chalcopyrite ZnGeAs2 (space group I-42d) by Boltzmann equation in r2SCAN → off-diagonal fraction κOD/κL at room temperature (BTE, r2SCAN) 1.22 %, κph anisotropy (most conductive over least conductive direction) at room temperature in r2SCAN 1.04, lattice thermal conductivity along the least conductive direction at room temperature (r2SCAN) 19.33 W/m-K, r2SCAN average phonon linewidth-to-frequency ratio at room temperature 0.7 %, directionally averaged lattice thermal conductivity κL at room temperature from the r2SCAN phonon BTE 19.58 W/m-K; vs lab value: thermal conductivity = 11 W/(m K) (300 K)
NiTiF6 (space group R-3) by Boltzmann equation in the hybrid HSE06 → fractional contribution of the wave-like channel to κph at room temperature (BTE, HSE06 force constants) 12.21 %, avg. phonon linewidth/frequency (300 K, BTE, HSE06) 3.64 %